Simulation summary

At the r2SCAN linear response level, Ba2TcO4 (I4/mmm) shows a spin-wave bandwidth (linear response) of 177 meV, a θCW (linear response) of -834 K and a spin-wave velocity (linear response) of 78.3 km/s.
According to HSE06, AcCl6Fr2Na (P-3m1) has a calculated direct gap Eg^dir of 5.96 eV, a theoretical density of 3.96 g/cc and an energy relative to the most stable decomposition products of 42 meV atom⁻¹.
According to r2SCAN+rVV10, the (0001) surface of O1-NiO2 (P-3m1) has a semilocal ionization energy of 8.47 eV and an E_vac − E_CBM (semilocal DFT) of 7.21 eV.
According to r2SCAN, AcCo2O6Sr (I-4m2) has a heat of formation of -2.3 eV/atom.
At the r2SCAN+rVV10 level, AlBiO3 (Cm) shows a calculated electronic band gap of 2.5 eV.
According to r2SCAN, BCSc (P-6m2) has an atomic volume of 9 A^3/atom.
At the r2SCAN level, AlB2Be (R3m) shows an atomic volume of 9 A^3/atom.
At the r2SCAN level, MnVSe2 (Pnnm) shows a largest atomic magnetic moment of 4.30 μB, a saturation magnetization of 0.00 T and an energy change from FM to the most stable non-FM ordering of -156.7 meV per magnetic atom.
At the r2SCAN level, Ge2LiLuO6 (R3) shows a theoretical density of 6.54 g/cc, an energy relative to the most stable decomposition products of 45 meV atom⁻¹ and a cohesive energy of 5.50 eV/atom.
According to the Hubbard-I limit (on PBEsol, with multiplets scaled to measurement), Eu2O2(CO3) (Cmcm) has a rare-earth valence (Hubbard-I) of 3 and a charge transfer energy ΔCT from the occupied bands to the 4f shell of 3.3 eV.
At the r2SCAN level, Co2Ga2Ge (P-4c2) shows a calculated electronic band gap of 0.0 eV.
According to r2SCAN, Y6NiAl2 (Immm) has a theoretical density of 4.48 g/cc, a cohesive energy of 4.37 eV/atom and a D(EF) of 0.66 per eV per atom.